Task: estimate the B1WC result for cadmium diarsenide (CdAs2) (space group I4122, No. 98).
Answer: calculated band gap 1.00 eV
As measured, it has a band gap of 1.0 eV (tetragonal).

Task: estimate the WC result for RbK2ReO4 (space group I-4, No. 82).
Answer: V/N 19.3 A^3/atom

Q: What does GGA-PBEsol give for Zr2AuGa (space group Pmm2)?
A: The E_f is -0.54 eV/atom.

Task: estimate the SevenNet-0 (machine-learned potential) result for Mn4Fe2Si5Ge (space group Imm2, No. 44).
Answer: modulus of rigidity (Hill average) 48.56 GPa, polycrystalline Young's modulus (Hill) 134.1 GPa, highest Γ-point phonon frequency of the simulation cell 438.2 cm^-1, energy of mixing ΔE_mix (reference states: Mn2FeGe3 and Mn2FeSi3, both in space group Cmmm) -9.449 meV/atom, Poisson's ratio from the Hill-averaged bulk and shear moduli 0.380 and longitudinal wave velocity of the polycrystalline aggregate 6.808 km/s

Q: What does r2SCAN+rVV10 give for ordered HgSe0.75Te0.25 (space group R-3m, No. 166)?
A: The E_f is -0.12 eV/atom.

Q: What does EAM (force field) give for MoAl (space group P4/mmm, No. 123) (remark: without LO-TO splitting)?
A: The highest-frequency Γ mode without LO–TO splitting is 281 cm^-1.

Task: estimate the r²SCAN result for rock-salt indium mononitride (+3% [110] uniaxial strain) (remark: without LO-TO splitting).
Answer: highest-frequency Γ mode without LO–TO splitting 336 cm^-1
Experiment gives InN (F-43m) a highest zone-centre phonon of 457 cm⁻¹ (film, Raman scattering).

Q: What does optB88-vdW give for NbCo2Zn (space group Fm-3m)?
A: The mean density of states in a window of roughly ±0.2 eV centred on EF is 0.708 states/eV per atom, the mean Fermi velocity ⟨vF⟩ is 2.269 10⁵ m/s, the spin polarisation near the Fermi level is 49.72 % and the largest atomic spin magnetic moment is 0.506 μ_B.

Task: estimate the vdW-DF-cx result for MgZn3Se2Te2 (space group P3m1, No. 156).
Answer: C13 31.05 GPa, C33 91.70 GPa, C44 11.60 GPa, Poisson's ratio from the Hill-averaged bulk and shear moduli 0.345, longitudinal wave velocity of the polycrystalline aggregate 3.775 km/s and vt (polycrystal) 1.837 km/s

Task: estimate the GGA-PBEsol result for VPbO2 (space group R-3m, No. 166) (-1% [11-20] uniaxial strain).
Answer: lowest ω_opt(Γ) (< 0 if imaginary) 33.06 cm^-1

Q: What does GGA-PBEsol give for TiAg (space group Pmma, No. 51) (-2.4% (010) biaxial strain) (remark: without LO-TO splitting)?
A: The highest-frequency Γ mode without LO–TO splitting is 228 cm^-1.

Task: estimate the LDA result for MgGeO3 (space group P21/m).
Answer: mh* (harmonic average over directions) 3.186 m0

Q: What does mBJ give for LiSbTe2 (space group R-3m, No. 166)?
A: The electron effective mass is 0.19 m0.

Task: estimate the GGA-PBEsol result for Al4N2PAs (space group P3m1, No. 156).
Answer: V/N 15.4 A^3/atom

Task: estimate the GFN1-xTB (tight binding) result for InAl3P2As2 (space group Amm2, No. 38) (+3.6% axial strain along [100] at fixed cross-section).
Answer: E(ε) − E(0) 9.272 meV/atom and applied uniaxial stress (σ > 0 for tension) 3.540 GPa

Task: estimate the GGA-PBEsol result for Ag6AsPS8 (space group Pm, No. 6) (-1.6% [100] uniaxial strain).
Answer: calculated minimum direct energy gap 0.564 eV

Task: estimate the HSE result for BaSrSbCl (space group R3m).
Answer: calculated minimum direct energy gap 1.861 eV and mh* (harmonic average over directions) 0.627 m0

Q: What does GGA-PBEsol give for Na2Li2ZrO4 (space group C2/m, No. 12)?
A: The E_f is -2.37 eV/atom.

Q: What does PET-OMat-S (machine-learned potential) give for InGaAl4P2Sb4 (space group Cm, No. 8)?
A: The lowest ω_opt(Γ) (< 0 if imaginary) is 49.90 cm^-1.

Q: What does r²SCAN give for ScAl4N5 (space group I-4m2)?
A: The electron effective mass is 0.50 m0.

Q: What does DD-PBE0 give for GaGeO3 (space group P-31m, No. 162) (-2.4% [11-20] uniaxial strain)?
A: The calculated band gap is 4.98 eV.

Q: What does HSE give for CsInBr3 (space group Imm2, No. 44) (-3% (001) biaxial strain)?
A: The calculated minimum direct energy gap is 3.581 eV.

Q: What does HSE give for SrBiAsO6 (space group P312) (+2.4% biaxial strain in the (0001) plane)?
A: The lowest ω_opt(Γ) (< 0 if imaginary) is 116.5 cm^-1.

Task: estimate the HSE result for TiCuZnCd (space group Pmmm, No. 47).
Answer: mean density of states in a window of roughly ±0.2 eV centred on EF 0.373 states/eV per atom

Task: estimate the SevenNet-l3i5 (machine-learned potential) result for Sr2InRh3O8 (space group R3m, No. 160).
Answer: C11 163.6 GPa, C12 113.2 GPa, C13 58.77 GPa, C33 145.6 GPa and C44 -3.31 GPa

Task: estimate the PBEsol0 result for Cs2NaAt3 (space group P-3m1).
Answer: calculated band gap 4.22 eV

Q: What does MACE-MPA-0 (machine-learned potential) give for AgYAl (space group P63/mmc) (remark: without LO-TO splitting)?
A: The highest-frequency Γ mode without LO–TO splitting is 255 cm^-1.

Task: estimate the r2SCAN+SOC result for NiCu3 (space group Pm-3m, No. 221).
Answer: mean density of states in a window of roughly ±0.2 eV centred on EF 0.492 states/eV per atom

Q: What does r2SCAN+rVV10 give for HfZrAl (space group P63/mmc)?
A: The calculated band gap is 0.00 eV.

Q: What does HSE give for HfIrGe2 (space group P4/nmm, No. 129)?
A: The V/N is 17.0 A^3/atom.

Q: What does GGA-PBEsol give for Ag2ZnSnS4 (space group I-42m) (+0.5% biaxial strain in the (110) plane)?
A: The lowest ω_opt(Γ) (< 0 if imaginary) is 44.70 cm^-1.

Task: estimate the HSE12s result for NbPtSi2 (space group P4/nmm, No. 129) (remark: without LO-TO splitting).
Answer: highest-frequency Γ mode without LO–TO splitting 370 cm^-1